Hf$_3$S$_4$Se$_2$ (#8) (+0.5% biaxial strain in the (010) plane) was studied in SevenNet-0+D3(BJ) (machine-learned potential), where its strain energy equals 0.315 meV per atom and its mean in-plane normal stress in the tension-positive convention equals 0.443 GPa.
α-quartz SiO$_2$ (#152) (at 10 GPa) was studied in GGA-PBE, where its unit cell dimension a equals 4.669 Å, its c-axis lattice parameter equals 5.265 Å, its calculated density equals 3.011 g/cm^3, its average nearest-neighbor distance equals 1.615 Å, its shortest O–neighbor distance in the first coordination shell equals 1.615 Å and its longest O bond length in the first coordination shell equals 1.624 Å. Experimentally, SiO2 (α-quartz, P3221) at ambient pressure has a = 4.914, c = 5.405 Å. Experimentally, SiO2 (β-quartz (low-temperature, trigonal), P3121) at ambient pressure has a density of 2.65 g/cm³ (298 K).
Within GGA-PBE, alpha-AlF3 (R-3c) is found to have a mean electronic dielectric constant ε$_∞$ of 1.939.
ordered AlSe$_{0.5}$S$_{0.5}$ (#187) (-2.25% biaxial strain in the (0001) plane, other dimensions held) was studied in r2SCAN+rVV10, where its strain energy equals 11.06 meV per atom and its mean in-plane normal stress in the tension-positive convention equals -3.463 GPa.
ZrNb$_3$Al$_2$C$_2$ (#156) (at 3 GPa) was studied in GGA-PBEsol, where its DOS near E$_F$ (about ±0.2 eV) equals 0.384 states/eV per atom.
hexagonal close-packed Sn (at 4.5 GPa) was studied in BLYP, where its cell volume per atom equals 28.4 Å³ per atom. As measured, Sn (I41/amd) at ambient pressure has a volume of 27.05 Å³/atom (diffraction).
Within GGA-PBEsol, In$_2$Si$_2$O$_7$ (#12) is found to have a wavenumber of the lowest-lying optical phonon at the Brillouin zone centre (negative if imaginary) of 106.9 cm^-1 and a mean electronic dielectric constant ε$_∞$ of 3.469.
cesium silver indium chloride double perovskite ((001) biaxial strain, ε = +3%) was studied in PBE0@PBE, where its calculated minimum direct band gap equals 2.906 eV.
Within r2SCAN meta-GGA, B$_3$P$_2$As (#119) (+1% uniaxial strain along [100]) (remark: without LO-TO splitting) is found to have a highest Γ-point phonon frequency of 787 cm^-1.
Within r2SCAN+D3(BJ), CuTe (#225) is found to have a polycrystalline transverse sound velocity of 1.864 km s⁻¹ and a Debye temperature derived from elastic moduli of 230.4 K.
Within GGA-PBE, Ta2Ru2CN3 (P3m1) is found to have a cell volume per atom of 11.6 Å³ per atom.
BiMnSe$_3$ (#12) was studied in r2SCAN+rVV10, where its largest atomic spin magnetic moment equals 3.300 μB.
Sr$_4$ScNbSe$_8$ (#12) was studied in PET-MAD-S 1.6 (machine-learned potential), where its enthalpy of formation equals -1.79 eV/atom.
Within DFT-LDA, TiMoSe$_4$ (#187) (remark: doubtful: it includes the strain energy of another functional's geometry) is found to have an enthalpy of formation of -0.86 eV/atom.
Within GGA-PBE, HoV$_6$Ge$_4$Si$_2$ (#191) is found to have an enthalpy of formation of -0.45 eV/atom.
CaZn2Ga2 (P4/nmm) was studied in GGA-PBE, where its enthalpy of formation equals -0.34 eV/atom.